Calculated properties

Experimentally, Ba2YGaTe5 (Cmc21) has a volume of 34.73 Å³/atom (153 K, diffraction). Within r2SCAN+rVV10, orthorhombic Ba2YGaTe5 in Cmc21 is found to have a volume per atom of 35.4 Å^3/atom. orthorhombic Ca2(O2)F2 in Cmce was studied in r²SCAN, where its volume per atom equals 12.4 Å^3/atom. Within r²SCAN, Fe2AlO4 spinel in Fd-3m is found to have a volume per atom of 10.1 Å^3/atom. Within r²SCAN, GdBCO (Ba2GdCu3O7) is found to have a volume per atom of 13.4 Å^3/atom. Experiment gives LaNi2Si (R-3m) a volume of 17.63 Å³/atom (293 K, diffraction). Within r²SCAN, LaNi2Si in Cmcm is found to have a volume per atom of 17.2 Å^3/atom. Within r²SCAN, rhombohedral Sr4Ti3Nb2O15 in R-3m is found to have a volume per atom of 12.6 Å^3/atom. Within r2SCAN+rVV10, tetragonal CaNi4Sn2 in I4/mcm is found to have a volume per atom of 16.1 Å^3/atom. monoclinic MgCd2Te3 in Cc was studied in HSEsol, where its volume per atom equals 33.7 Å^3/atom. CsAsTeO6 in Imma was studied in HSE, where its volume per atom equals 13.2 Å^3/atom. orthorhombic Ca7Pb3O2 in Cmmm was studied in r²SCAN, where its volume per atom equals 24.0 Å^3/atom. Within r²SCAN, hexagonal Mg2Rh3Si in P63/mmc is found to have a volume per atom of 15.1 Å^3/atom. Within r²SCAN, tetragonal CaEu4O5 in I4/m is found to have a volume per atom of 15.7 Å^3/atom. cubic K3Ag4Te4 in I-43m was studied in r2SCAN+rVV10, where its volume per atom equals 30.1 Å^3/atom. monoclinic Bi3TeS6 in P21/m was studied in LDA, where its volume per atom equals 24.0 Å^3/atom. tetragonal Zr2BN in I41/amd was studied in r²SCAN, where its volume per atom equals 13.3 Å^3/atom. Experimentally, CsCuO (Cmcm) has a volume of 25.60 Å³/atom (diffraction). orthorhombic CsCuO in Cmcm was studied in HSE, where its volume per atom equals 27.0 Å^3/atom. Measurements on Sc2Te3 (Fddd) find a volume of 29.41 Å³/atom (298 K, diffraction). orthorhombic Sc2Te3 in Fddd (without spin polarization) was studied in r2SCAN+rVV10, where its volume per atom equals 29.7 Å^3/atom. tetragonal LaNi2GeAs in P4/nmm was studied in r²SCAN, where its volume per atom equals 16.9 Å^3/atom. orthorhombic BaCu2Zn3 in Cmcm was studied in r2SCAN+rVV10, where its volume per atom equals 18.2 Å^3/atom. In2Sn5Bi2 in C2/m was studied in r2SCAN+rVV10, where its volume per atom equals 28.0 Å^3/atom. When Mg3NF3 (Pm-3m) is measured, the volume is 10.71 Å³/atom (diffraction). Within HSE, Mg3NF3 in Pm-3m is found to have a volume per atom of 10.7 Å^3/atom. When CsLuCdTe3 (Cmcm) is measured, the volume is 36.40 Å³/atom (293 K, diffraction). Within r2SCAN+rVV10, orthorhombic CsLuCdTe3 in Cmcm is found to have a volume per atom of 36.1 Å^3/atom. BiZn8In7Al8O32 in C2/m was studied in r2SCANh, where its volume per atom equals 11.6 Å^3/atom. Ag3MgF6 in P21/c was studied in HSE, where its volume per atom equals 13.8 Å^3/atom. monoclinic Ti4V3 in P21/m was studied in r²SCAN, where its volume per atom equals 16.2 Å^3/atom. Within r2SCAN+rVV10, rhombohedral Ge4As2Te7 in R-3m is found to have a volume per atom of 27.1 Å^3/atom. Within r²SCAN, WC-type RuB is found to have a volume per atom of 10.1 Å^3/atom. Within r²SCAN, orthorhombic Tb3Pt4Si4 in Immm is found to have a volume per atom of 17.7 Å^3/atom. monoclinic Zr5TaC6 in C2/m was studied in r2SCAN+rVV10, where its volume per atom equals 12.6 Å^3/atom. tetragonal CuZnAuSnSe4 in I-4 was studied in r2SCAN+rVV10, where its volume per atom equals 24.1 Å^3/atom. Within GGA-PBEsol, trigonal Ti6CN in P-31c is found to have a volume per atom of 13.8 Å^3/atom. Within r2SCAN+rVV10, K2Ga4O7 in P-31m is found to have a volume per atom of 11.8 Å^3/atom.